DFT results

We ran r2SCAN+rVV10 on a (100)-oriented surface of rock-salt magnesium selenide [Fm$\bar{3}$m, #225] and found that its surface formation energy is 0.53 J/m². We ran Boltzmann transport at a constant relaxation time (r2SCAN's bands fitted to HSE06's, with spin-orbit coupling) on pyrite-type platinum diphosphide and found that its maximum n-type power factor at 600 K (τ = 10 fs) is 64.1 μW/(cm K²), its n-type PF_max (best axis, 600 K, τ = 10 fs) is 64.1 μW/(cm K²), its maximum p-type power factor at 600 K (τ = 10 fs) is 73.4 μW/(cm K²), its maximum p-type power factor along the best axis at 600 K (τ = 10 fs) is 73.4 μW/(cm K²), its m*$_{cond}$ (n-type, n = 10²¹ cm⁻³, T = 600 K) is 1.43 m_0 and its Seebeck coefficient at 600 K and an electron concentration of 10²¹ cm⁻³ in the constant relaxation time approximation is -180 uV/K. When monoclinic zirconium titanium nitride ZrTi$_{3}$N$_{3}$ [Cm, #8] is calculated with anisotropic Eliashberg theory in PBEsol, the T$_{c}$ (aniso. Eliashberg) is 0.6 K. When hexagonal ZrI$_{2}$ (zirconium diiodide) [P6$_{3}$/mmc, #194] is calculated with r2SCAN+D4, the formation enthalpy is -1.02 eV atom⁻¹. Experiment gives ZrI2 (phase not stated) a formation enthalpy of -259.41 kJ/mol (298 K). When ZnCoMn5N7 [Cm] is calculated with r²SCAN, the maximum local magnetic moment is 3.35 μB, the magnetisation μ$_{0M}$ is 0.00 T, the magnitude of the spin polarization at the Fermi level is 0.00 % and the E(lowest non-FM order) − E(FM) is -61 meV per magnetic atom. When trigonal ScTl$_{3}$Si$_{2}$Te$_{6}$ [P$\bar{3}$1c, #163] (temperature: 600, bands: hse06, carriers: electrons, doping: 19) is calculated with derived from AMSET without the carriers' screening of phonons (r2SCAN's bands fitted to HSE06's, with spin-orbit coupling), and from the phonons' Boltzmann equation (r2SCAN+rVV10), the figure of merit zT at 600 K and optimal electron doping, with κ$_{l}$ scaled from its 300 K value is 1.04. We ran r²SCAN on tetragonal Y$_{2}$O$_{2}$Te (yttrium oxytelluride) [I4/mmm, #139] and found that its formation enthalpy is -3.25 eV atom⁻¹. We ran r2SCAN+rVV10 on tetragonal NaAsN$_{2}$ [I$\bar{4}$2d, #122] and found that its magnetic moment is 0.00 μB per atom. When tetragonal sodium zinc tin germanide Na$_{2}$ZnSn$_{4}$Ge [I$\bar{4}$2d, #122] is calculated with r²SCAN, the density ρ is 5.13 g/cm^3, the ΔE vs. competing phases is -2 meV/atom and the atomization energy per atom is 2.73 eV atom⁻¹. We ran r²SCAN on NbMn2Co4Al [P4/mmm] and found that its magnetic moment is 1.26 μB per atom. When a (110)-oriented surface of orthorhombic magnesium indium tin nitride MgIn$_{2}$SnN$_{4}$ [Pmn2$_{1}$, #31] is calculated with r2SCAN+rVV10, the E$_{vac}$ − E$_{VBM}$ is 5.23 eV. When rhombohedral gadolinium yttrium copper oxide GdYCu$_{2}$O$_{4}$ [R$\bar{3}$m, #166] is calculated with r²SCAN, the computed energy gap is 2.90 eV. When Li2TiS3 [R-3] is calculated with r²SCAN, the formation enthalpy is -1.54 eV atom⁻¹. When a (001)-oriented surface of monoclinic P$_{4}$S$_{6}$ (tetraphosphorus hexasulfide) [P2$_{1}$/c, #14] is calculated with r2SCAN+rVV10, the surface formation energy is 0.16 J/m². When PbTe [P63/mmc] is calculated with r2SCAN+rVV10, the volume is 34.4 A^3/atom. As measured, PbTe (Fm-3m) has a volume of 33.73 Å³/atom (diffraction). We ran r²SCAN on monoclinic Al$_{2}$Ge$_{2}$O$_{7}$ [C2/c, #15] (temperature: 300) and found that its max. principal κ$_{L}$ (300 K, BTE, r2SCAN) is 12.05 W m⁻¹ K⁻¹, its lattice contribution to the thermal conductivity at 300 K (directional average, single isotope per element, r2SCAN + BTE) is 12.00 W m⁻¹ K⁻¹, its four-phonon contribution to the total scattering rate of heat-carrying phonons at 300 K (BTE, r2SCAN) is 9.4 %, its mean free path above which phonons carry half of the heat at 300 K (Boltzmann transport, r²SCAN) is 110.7 nm, its lattice thermal conductivity along the a axis at 300 K from the Boltzmann transport equation with r2SCAN is 11.79 W m⁻¹ K⁻¹ and its κ$_{L}$ along b at 300 K (r2SCAN, phonon BTE) is 12.00 W m⁻¹ K⁻¹.